Simulation summary

InBiS₂ (space group P3m1), external pressure of 1.5 GPa by WC => calculated minimum direct band gap 1.363 eV
MgIn (space group P4/mmm) by WC => density of electronic states g(E) within roughly 0.2 eV on either side of the Fermi level 0.397 states/eV per atom, average vF 12.81 10⁵ m/s
MnNbO4 (space group P2/c) by CHGNet 0.3.0 (machine-learned potential) (remark: not the ground state) => atomic volume 11.5 Å³ per atom
Ti₂PdZn (space group P4/mmm), biaxial ε∥ = -1%, (001) plane by GGA-PBEsol (remark: without LO-TO splitting) => highest-frequency Γ mode without LO–TO splitting 252 cm-1
α-SnSe (space group Pnma), biaxial ε∥ = -1.2%, (100) plane by GW (G₀W₀@PBE) => calculated band gap 0.62 eV; vs observed: unstrained SnSe (layered orthorhombic, Pnma): band gap = 0.86 eV (298 K)
ZrTiS2Se2, sheet, +1% uniaxial strain along a shortest lattice vector by r2SCAN meta-GGA => calculated band gap 0.42 eV
β-NiAl by EAM (force field) => modulus of rigidity (Hill average) 24.30 GPa, E_VRH 67.41 GPa, elastic modulus C11 104.2 GPa, elastic modulus C12 97.28 GPa, elastic modulus C44 65.41 GPa, polycrystalline Poisson's ratio ν (Hill average) 0.387; vs observed: shear modulus = 76 GPa, Young's modulus = 206 GPa (B2), C11 = 211.5 GPa (B2), C12 = 135.4 GPa (single crystal), C44 = 116.8 GPa (single crystal), Poisson's ratio = 0.313 (polycrystal, 295 K)
CaTe (space group P63/mmc) by GGA-PBEsol => atomic volume 38.6 Å³ per atom; vs observed: CaTe (Fm-3m): volume = 31.93 Å³/atom (diffraction)
Na₆SbBi (space group P6̄m2), under uniaxial strain of -1% in the [0001] direction by revPBE => atomic volume 31.7 Å³ per atom
ordered RuBr₁.₅I₁.₅ (space group Amm2), biaxial ε∥ = -0.8%, (100) plane by PBE+D3(BJ) => length of lattice vector a 5.987 Å, b 11.41 Å, c-axis length 6.630 Å, crystal density 6.032 g/cm^3, mean NN distance 2.582 Å, d_min(Br–first shell) 2.536 Å
Ge5SSeTe3 (space group I4mm) by PET-OMAD-S (machine-learned potential) => atomic volume 23.9 Å³ per atom
InGa3Al2P6 (space group Cm) by GFN1-xTB (tight binding) => K0 71 GPa